Calculated properties

When rhombohedral Ga4C (R-3m) is calculated with MACE-MPA-0 (machine-learned potential), the formation energy per atom is 0.37 eV atom⁻¹. We ran PBEsol+D3 on orthorhombic CaCO3 (Pnma) (remark: doubtful: it includes the strain energy of another functional's geometry) and found that its formation energy per atom is -2.38 eV atom⁻¹. When CaCO3 (Pnma) is measured, the formation enthalpy is -1207.1 kJ/mol (aragonite, 298 K). When triclinic SnGeBi2Te5 (P1) (ordered, space group P1, 56% unlike pairs) is calculated with PET-OMAD-S (machine-learned potential), the formation energy per atom is -0.16 eV atom⁻¹. When tetragonal ordered Si0.5Ge0.5 (I-4m2) is calculated with DFT (PBE), the formation energy per atom is 0.02 eV atom⁻¹. We ran DFT (PBEsol) on rhombohedral ordered NiS0.5Se0.5 (R-3m) and found that its formation energy per atom is -0.27 eV atom⁻¹. When tetragonal SnMgSe2 (P4mm) is calculated with rev-vdW-DF2, the formation energy per atom is -0.60 eV atom⁻¹. When Ca2Zr2Se3Te3 (Amm2) is calculated with DFT (PBE), the formation energy per atom is -1.20 eV atom⁻¹. We ran DFT-LDA on 1T-MnTe2 (P-3m1) and found that its formation energy per atom is -0.12 eV atom⁻¹. In the lab, MnTe2 (Pa-3) shows a formation enthalpy of -125 kJ/mol, or -0.431 eV per atom (at 298 K, from electromotive forces at 300–450 K). We ran DFT (PBEsol) on rhombohedral LuYO3 (R32) and found that its formation energy per atom is -3.62 eV atom⁻¹. We ran DFT (PBEsol) on orthorhombic ordered Ga0.2Al0.8P (Imm2) and found that its formation energy per atom is -0.54 eV atom⁻¹. When tetragonal As2S2Te (I4_1md) is calculated with MACE-MPA-0+D3(BJ) (machine-learned potential), the formation energy per atom is -0.01 eV atom⁻¹. When cubic SbRb3 is calculated with PBE+D3(BJ), the formation energy per atom is -0.38 eV atom⁻¹.